compound & symmetry & system & measured & functional & remark & result \\
\hline
Hf₃In₈Zr₃ & Amm2 & - & - & WC & - & calculated energy gap 0.00 eV \\
AlFO₄Sr₃ & I4/mcm & K incorporated on the Sr sublattice (K_Sr) (10-fold site), substitution level 1/12 & - & WC & doubtful: the moment doesn't fit the electron count, so bands are partly filled on this k-mesh & net spin magnetization integrated over the cell 0.584 μ_B; largest local spin magnetic moment μ_spin 0.062 μ_B \\
Au₂K₂Te₄Th & C2/m & - & - & MS-B86bl & doubtful & m_h* (harmonic average over directions) 0.335 m₀ \\
Rh₃W₂Zn & P4/mmm & - & - & PET-MAD-S 1.6 (machine-learned potential) & - & bulk modulus 229 GPa \\
NiCl2 & P63mc & Sb substituting for Ni, 1 in 18 & undoped NiCl2 (R-3m): band gap = 4.7 eV (single crystal, 100 K, photoconductivity) & MN15 & - & calculated largest spacing between adjacent energy levels near the Fermi level 2.106 eV; net spin magnetization integrated over the cell 33 μ_B; largest local spin magnetic moment μ_spin 1.577 μ_B \\
O₂Si & C2/m & Ag incorporated on the Si sublattice (Ag_Si) (site 2 of 3), substitution level 1/12 & - & DSH & - & calculated HOMO-LUMO energy gap ΔE_HL 5.538 eV; net spin magnetization integrated over the cell 1 μ_B; largest local spin magnetic moment μ_spin 0.614 μ_B \\
Al₄C₄FeMnMo₆ & Cm & - & - & r²SCAN & - & mean interatomic distance between manganese and its 3 nearest neighbouring atoms 1.988 angstrom; mean interatomic distance between iron and its 3 nearest neighbouring atoms 1.945 angstrom \\
HfS₂Te₂Zr & P2/m & freestanding sheet, layer number N = 1 & - & HSEsol & - & calculated energy gap 0.00 eV \\
BCr₂ & - & thin film exposing the (010) face, ca. 7 Å thick, outermost chromium exchanged for molybdenum & - & LDA & doubtful & workfunction 4.00 eV \\
Ti2NbSn & Ama2 & neutral Ti vacancy (site 1 of 2), 32-atom cell, from the pure elements & - & r2SCAN+SOC & doubtful: it includes the strain energy of another functional's geometry & formation energy 1.81 eV \\
Ag₆Pd₇(10-11) & R-3m & 13.3 Å slab & - & r²SCAN & - & workfunction 4.50 eV \\
Br₆Cs₂Mn & - & thin film exposing the (111) face, around 12 Å in thickness, indices relative to the ordered structure's axes, outermost Cs exchanged for Tl & - & GGA-PBEsol & - & conduction band minimum below the vacuum level 5.71 eV \\
Zr4TiC5 & I4/mmm & (110) surface, 9.2 Å film & - & LDA & - & workfunction 4.40 eV \\
Pb5STe4 & R-3m & (11-20) surface, 6.7 Å film & - & HSE & - & VBM depth below vacuum 4.54 eV \\
wolframite-type MoO₄Zn & - & Se incorporated on the Mo sublattice (Se_Mo), substitution level 1/4 & - & GGA-PBEsol & - & ΔE_sub 6.01 eV \\
CuGaU & P6₃/mmc & - & - & GGA-PBEsol & - & atomic volume 16.7 Å^3/atom \\